Q: What does DFT (r2SCAN) give for SrCa3Bi6 in C2?
A: The volume is 33 Å³ per atom.

Q: What does DFT-LDA give for alpha-tungsten hexachloride (at a pressure of 2 GPa)?
A: The volume is 21 Å³ per atom.
As measured, WCl6 (R-3) at ambient pressure has a volume of 25.50 Å³/atom (diffraction).

Q: What does DFT (r2SCAN) give for wurtzite CdTe in P63mc?
A: The volume is 35 Å³ per atom.
In the lab, CdTe (F-43m) shows a volume of 34.01 Å³/atom (diffraction).

Q: What does hybrid DFT (HSE06) give for CoZrMg in Cmcm (at a pressure of 9 GPa)?
A: The volume is 17 Å³ per atom.

Q: What does DFT (PBEsol) give for Rh9NbTa2 in P-3m1?
A: The volume is 14 Å³ per atom.

Task: estimate the DFT-LDA result for Ba3Sb2O8 in R-3m (biaxially strained by -1.2% in the (0001) plane).
Answer: volume 16 Å³ per atom

Task: estimate the DFT (r2SCAN) result for Sb4BNAs4 in I-4.
Answer: volume 23 Å³ per atom

Task: estimate the hybrid DFT (HSE06) result for Nb2Ta2CN in P3m1 (biaxially strained by -2% in the (0001) plane).
Answer: volume 13 Å³ per atom

Task: estimate the DFT-LDA result for phosphorus in R-3m (at a pressure of 6 GPa).
Answer: volume 17 Å³ per atom
As measured, P (Cmce) at ambient pressure has a volume of 19.03 Å³/atom (293 K, diffraction).

Q: What does DFT (PBEsol) give for ordered Ba2Si0.5Ge0.5 in R-3m?
A: The volume is 40 Å³ per atom.

Q: What does r2SCAN+SOC give for CsCl-type InRh in Pm-3m?
A: The volume is 16 Å³ per atom.
In the lab, it shows a volume of 16.32 Å³/atom (diffraction).

Task: estimate the DFT-LDA result for CuRuNbTa in P2/m.
Answer: volume 15 Å³ per atom

Task: estimate the DFT (PBEsol) result for HgAg2SiS4 in Pmn2_1.
Answer: volume 22 Å³ per atom

Task: estimate the DFT (r2SCAN) result for BC8 silicon.
Answer: volume 18 Å³ per atom
Measurements on it find a volume of 18.26 Å³/atom (diffraction).

Q: What does DFT (PBEsol) give for MoV2TaO6 in R3 (at a pressure of 2.5 GPa) (remark: doubtful: it relaxed to a cell whose proportions differ from the given one's by over 8%)?
A: The volume is 10 Å³ per atom.

Task: estimate the PET-MAD-S 1.6 (machine-learned potential) result for ordered Mg0.25Cd0.75Te in Pmm2.
Answer: volume 35 Å³ per atom

Q: What does r2SCAN+SOC give for NaPd2 in Fd-3m?
A: The volume is 18 Å³ per atom.

Task: estimate the r2SCAN+SOC result for delafossite YCuO2 in R-3m (-1% biaxial strain in the (11-20) plane).
Answer: volume 15 Å³ per atom

Q: What does PET-MAD-S 1.6+D3(BJ) (machine-learned potential) give for NaSnN in P63mc?
A: The volume is 17 Å³ per atom.
Experiment gives it a volume of 17.44 Å³/atom (220 K, diffraction).

Task: estimate the DFT (r2SCAN) result for PtTi3 in Pm-3n (at a pressure of 4.5 GPa).
Answer: volume 15 Å³ per atom
Measurements on PtTi3 (Pm-3n) at ambient pressure find a volume of 15.91 Å³/atom (diffraction).

Q: What does DFT (r2SCAN) give for AgNi2Ru in R-3m?
A: The volume is 13 Å³ per atom.

Q: What does BLYP give for Ru2ZrSi in Fm-3m?
A: The volume is 16 Å³ per atom.

Q: What does r2SCAN+D3(BJ) give for 1T-platinum(IV) sulfide in P-3m1 (at a pressure of 3 GPa)?
A: The volume is 17 Å³ per atom.
In experiments on PtS2 (P-3m1) at ambient pressure, the volume is 18.26 Å³/atom (diffraction).

Task: estimate the PET-OMat-S (machine-learned potential) result for Zr4PbGe in Imma.
Answer: volume 22 Å³ per atom